{"formula": "L12 PdCu₃", "case": "Li_Pd, 1/8 substitution", "xc": "HSEsol", "density of states within about 0.4 eV of the Fermi level [states/eV per atom]": 0.220}
{"formula": "Ta₂V₃Mo", "sg": "R3̄m, rhombohedral", "case": "Nᵢ⁰, supercell size: 24 atoms, reference: pure elements", "xc": "r2SCAN+D3(BJ)", "formation energy [eV]": -0.9}
{"formula": "PdTe₄", "sg": "Pmna, orthorhombic", "case": "Se_Te (4-fold site), 1/32 substitution", "xc": "r2SCAN+SOC", "remark": "doubtful: it includes the strain energy of another functional's geometry", "substitution energy [eV]": 0.1}
{"formula": "YFePdSi2", "sg": "I-4m2", "xc": "SevenNet-l3i5 (machine-learned potential)", "lowest optical phonon at the zone centre (negative if imaginary) [cm⁻¹]": 121.6}
{"formula": "ordered Cd₀.₆Hg₀.₄Se", "sg": "Cm, monoclinic", "case": "Mg_Cd (site 2 of 2), 1/9 substitution", "xc": "DFT-LDA", "remark": "doubtful: it includes the strain energy of another functional's geometry", "substitution energy [eV]": -1.2}
{"formula": "Y₃Ni₂CuAl₃", "sg": "P6̄2m, hexagonal", "case": "(101̄0)-oriented surface, 6.0 Å thick film", "xc": "HSE", "remark": "doubtful: it includes the strain energy of another functional's geometry", "surface energy [J/m2]": 1.5}
{"formula": "HfZr₂MoC₄", "sg": "R3m, rhombohedral", "case": "(112̄0)-oriented surface, 6.5 Å thick film", "xc": "HSE", "computed band gap [eV]": 0.0}
{"formula": "WTi₂O₆", "sg": "P3̄1m, trigonal", "xc": "r²SCAN", "density of states within about 0.2 eV of the Fermi level [states/eV per atom]": 0.342, "spin polarisation near the Fermi level [%]": 90.70, "largest spin moment on one atom [μB]": 0.652}
{"formula": "enargite-type copper selenophosphate", "case": "Sc_Cu (site 1 of 2), 1/12 substitution", "xc": "HSE", "computed widest gap near the Fermi level [eV]": 1.223, "computed gap between filled and empty levels [eV]": 1.223, "lab value": "undoped Cu3PSe4 (Pmn21): band gap = 1.35 eV (optical band gap)"}
{"formula": "Zr2TiAl", "sg": "Fm-3m", "case": "Ta substituting for Zr, 1 in 16", "xc": "PBEsol+DMFT", "largest lasting moment of a d shell in the paramagnet [μB]": 1.222, "largest instantaneous moment of a d shell [μB]": 1.935}
{"formula": "Sr₂NiGe", "sg": "R3m, rhombohedral", "case": "(112̄0)-oriented surface, 10.5 Å thick film", "xc": "DFT-LDA", "remark": "doubtful: it includes the strain energy of another functional's geometry", "surface energy [J/m2]": 0.8}
{"formula": "TaVO₅", "sg": "P4/nmm, tetragonal", "case": "Vac_V⁰, supercell size: 28 atoms, reference: pure elements", "xc": "GGA-PBEsol", "formation energy [eV]": 16.2}
{"formula": "Al₈P₃As₄Sb", "sg": "Pm, monoclinic", "case": "V_P⁰ (site 2 of 3), periodic cell with 64 atoms", "xc": "GGA-PBEsol", "remark": "doubtful", "computed widest gap near the Fermi level [eV]": 0.216}
{"formula": "Sc₂PTe₂", "case": "Cl_Te in a sheet, 12.5% Cl doping", "xc": "HSE", "density of states within about 0.4 eV of the Fermi level [states/eV per atom]": 0.321}
{"formula": "Na₂SnBr₄", "sg": "Cmmm, orthorhombic", "case": "V_Br⁰ (5-fold site), periodic cell with 28 atoms", "xc": "HSE", "mean outward shift of the defect site's first shell of neighbours [Å]": 0.062, "largest shift of a host atom [Å]": 0.416}
{"formula": "PtAgF4", "sg": "Fmmm", "case": "Co substituting for Pt, 1 in 4", "xc": "r²SCAN", "density of states within about 0.4 eV of the Fermi level [states/eV per atom]": 0.810, "spin polarisation near the Fermi level [%]": -29.82, "net spin moment of the cell [μB]": 3.537, "largest spin moment on one atom [μB]": 1.848}